BAl5P6 (space group #8) by PET-OMAD-S (machine-learned potential) => formation energy from the elements -0.4 eV atom⁻¹
Pb3ZrRu2O9 (space group #65) by SevenNet-0 (machine-learned potential) => formation energy from the elements -1.4 eV atom⁻¹
VGeGa (space group #43) by SevenNet-l3i5 (machine-learned potential) => softest optical mode frequency at q = 0 (negative if unstable) 85.77 cm⁻¹
SrMg4Si3 (space group #123) by PET-OMAD-S (machine-learned potential) (remark: without LO-TO splitting) => ω_max(Γ) 402 cm⁻¹
CoAl3 (space group #123), +1.6% (001) biaxial strain by DFT-LDA (remark: without LO-TO splitting) => ω_max(Γ) 318 cm⁻¹
MnCu3 (space group #221) by GGA-PBE (remark: not the ground state) => density 7.979 g cm⁻³, mean NN distance 2.624 Å, a-axis lattice constant 3.711 Å, mean bond length between the Mn site and its 12 nearest neighbours 2.624 Å
LiAgCO3 (space group #9) by revPBE => formation energy from the elements -1.3 eV atom⁻¹
Sc2GaAlO6 (space group #187), -1.5% (10-10) biaxial strain by MACE-MPA-0 (machine-learned potential) => E_strained − E_unstrained 4.319 meV atom⁻¹, average in-plane stress (tensile positive) -4.256 GPa
TaSbO5 (space group #107), at 6 GPa by GGA-PBE => mean atomic volume 18 Å^3/atom
LaZn (space group #221) by GGA-PBEsol => electronic DOS in a window of about ±0.2 eV centered on the Fermi energy 1.000 states/eV per atom, average electron speed at the Fermi level 4.309 10⁵ m/s, direction-averaged ωp 5.067 eV, orientation-averaged ρλ product 10.76 10⁻¹⁶ Ω m²
MnFeNi (space group #107), -1.5% (001) biaxial strain by GGA-PBEsol (remark: doubtful) => out-of-plane strain normal to (001) 1.378 %
In3P2Sb (space group #156), +2% (0001) biaxial strain by GGA-PBEsol => out-of-plane strain normal to (0001) -1.181 %
manganous sulfide (space group #36) by DFT-LDA => mean atomic volume 18 Å^3/atom; vs measured: MnS (F-43m): volume 21.95 Å³/atom (diffraction)
CdPbTe2 (space group #156) by optB88-vdW => theoretical electronic band gap 0.3 eV
CdAl2GeO6 (space group #146) by SevenNet-l3i5 (machine-learned potential) => elastic modulus C44 74.15 GPa, isotropic Poisson ratio (VRH) 0.298, vL (polycrystal) 7.412 km/s, isotropic aggregate VS 3.977 km/s, ΘD (elastic) 613.3 K
CrFeO3 (space group #148) by GGA-PBE => total magnetic moment per atom 0.4 μ_B/atom